Computed values

1. PbCuAsS3 in Pmn21: PBE0 lattice parameter along the a axis 7.636 Å, lattice parameter b 8.177 Å, c-axis lattice parameter 9.029 Å [measured: a = 7.636, b = 8.081, c = 8.747 Å (diffraction, on the paper's own axes)]
2. barium gadolinium indium selenide Ba2GdInSe5 in Cmc21, No. 36: HSE06+D3 (remark: in its own antiferromagnetic order) net spin moment 0.00 μ_B/atom